DFT results

| crystal | space group | system | functional | remark | result | experiment |
|---|---|---|---|---|---|---|
| Ba2AuAs | Fm-3m | - | HSE06 | - | calculated bandgap 0.94 eV | - |
| Pt5PdCo2 | I4/mmm, No. 139 | - | MACE-MPA-0 (machine-learned potential) | - | volume per atom 14.6 A^3/atom | - |
| BeCd3Te4 | I-42m | - | vdW-DF3-opt1 | - | calculated minimum direct band gap 1.107 eV | - |
| cubic antiperovskite Ca3GeO | Pm-3m, No. 221 | - | HSE06 | - | calculated bandgap 0.50 eV | Ca3GeO (Imma): optical gap 0.8 eV (from a Tauc plot for a direct gap, at room temperature, by diffuse reflectance, on a pressed powder) |
| NbHfSi2C4 | P3m1, No. 156 | - | PBEsol | - | elastic stiffness c33 366.7 GPa; elastic stiffness c44 22.16 GPa; Poisson's ratio from the Hill-averaged bulk and shear moduli 0.364 | - |
| CrB2 | R-3m, No. 166 | - | r2SCAN | - | volume per atom 7.7 A^3/atom | CrB2 (P6/mmm): volume 7.82 Å³/atom (diffraction) |
| NaNb3O8 | C2/c | - | HSE06 | - | calculated bandgap 4.47 eV | - |
| HfGeO4 | Cmmm, No. 65 | - | r2SCAN | - | polycrystalline shear wave velocity 3.964 km/s; θD from the mean sound velocity 593.0 K | - |
| 1T-PdSe2 | P-3m1 | at 2 GPa | HSE06+D3(BJ) | - | wavenumber of the lowest-lying optical phonon at the Brillouin zone centre (negative if imaginary) 122.4 cm-1 | - |
| AuPtCa2 | Amm2, No. 38 | - | PET-OMat-S (machine-learned potential) | - | wavenumber of the lowest-lying optical phonon at the Brillouin zone centre (negative if imaginary) 63.27 cm-1 | - |
| Hg4Be2TeSe5 | Cm, No. 8 | under biaxial strain of -4.5% in the (001) plane, other dimensions fixed | PBEsol | without LO-TO splitting | ω_max(Γ) 570 cm-1 | - |
| NbK3O4 | I4/mmm, No. 139 | - | PBEsol+DMFT | - | calculated bandgap 1.74 eV | - |